DFT results

L12 FeNi3 [Pm-3m] by B3LYP => second-order elastic constant C33 217 GPa, second-order elastic constant C44 115 GPa, second-order elastic constant C66 115 GPa; vs observed: C44 = 124 GPa (298 K)
Y3Fe5O12 [Ia-3d] by DFT-r2SCAN => second-order elastic constant C33 271 GPa, second-order elastic constant C44 75.4 GPa, second-order elastic constant C66 75.4 GPa; vs observed: C44 = 76.4 GPa (garnet, single crystal, 300 K)
tetragonal Pb2CsBr5 by revPBE => second-order elastic constant C33 10.1 GPa, second-order elastic constant C44 3.2 GPa, second-order elastic constant C66 9.0 GPa
LiI [Fm-3m] by HSEsol => second-order elastic constant C33 39.8 GPa, second-order elastic constant C44 15.6 GPa, second-order elastic constant C66 15.6 GPa; vs observed: C44 = 13.5 GPa (300 K)